DFT results

compound	space group	case	experiment	method	remark	result
Zn₂MoO₄(TeO₃)	P2₁	-	-	HSE06+D3	D3 may have made this false	formation energy from the elements -1.55 eV/atom
orthorhombic samarium chromite	-	-	-	BLYP	in its own antiferromagnetic order; 4f moments left out	net magnetic moment μ 0.00 μB per atom
hexagonal chromium monohydride	-	-	-	optB88-vdW	-	net magnetic moment μ 0.00 μB per atom
SmBiW2O9	Pnma	-	-	HSE06	4f levels left out	theoretical electronic band gap 4.40 eV
LiLuF4	I41/a	-	-	revPBE	-	shear modulus (isotropic average) 32.3 GPa; effective isotropic Young modulus Y 84.5 GPa; Poisson coefficient ν in the isotropic approximation 0.307; elastic tensor component C11 117 GPa; elastic tensor component C12 43.4 GPa; elastic tensor component C13 50.3 GPa
La₄FeSb₂S₁₀	Pbcm	-	-	HSE06+D3	-	spin moment at the Fe site 3.31 μ_B
K₂PdSe₁₀	Pbam	-	-	HSEsol	-	volume 28.8 Å³ per atom
B2 LuIr	Pm-3m	-	-	vdW-DF-cx	-	spin moment at the Ir site 0.00 μ_B
Mn₂SiO₄ (manganese orthosilicate)	Pnma	-	bulk modulus 127.88 GPa (olivine, single crystal, 298 K, isothermal, Hill average of single-crystal constants, resonance)	LAK	-	compression modulus 130 GPa
AlOCl (aluminum oxychloride)	Pmmn	-	volume 16.71 Å³/atom (diffraction)	PBE0	-	volume 16.7 Å³ per atom
hcp Ho	P63/mmc	-	shear modulus 26.7 GPa (hcp), Young's modulus 64.8 GPa (CRC handbook value), Poisson's ratio 0.231 (hcp), C11 76.5 GPa (single crystal), C12 25.6 GPa (295 K, measured values compiled by Hearmon), C13 21 GPa (single crystal)	RPBE	-	shear modulus (isotropic average) 27.5 GPa; effective isotropic Young modulus Y 67.3 GPa; Poisson coefficient ν in the isotropic approximation 0.222; elastic tensor component C11 77.4 GPa; elastic tensor component C12 23.3 GPa; elastic tensor component C13 19.9 GPa
KV₂O₄(IO₃)₃	Ima2	-	volume 15.30 Å³/atom (293 K, diffraction)	HSEsol	-	volume 14.5 Å³ per atom
stannite copper cadmium tin selenide	I4̄2m	-	volume 24.26 Å³/atom (diffraction)	rev-vdW-DF2	-	volume 24.9 Å³ per atom
OsO₄ (osmium tetroxide)	C2/c	-	OsO4 (C2): volume 16.43 Å³/atom (diffraction)	PET-MAD (a learned potential that was trained on r2SCAN), at its own relaxed structure and not DFT's	-	volume 16.6 Å³ per atom
Sr₂CaWO₆	P2₁/c	geometry optimized with r2SCAN	optical gap 3.6 eV (at room temperature, from the onset of optical absorption)	DD-RSH-CAM with spin-orbit coupling	-	theoretical minimum direct band gap 6.04 eV
ZrI₃ (zirconium triiodide)	Pmmn	-	ZrI3 (P63/mcm): volume 37.78 Å³/atom (diffraction)	MS2	-	volume 42.4 Å³ per atom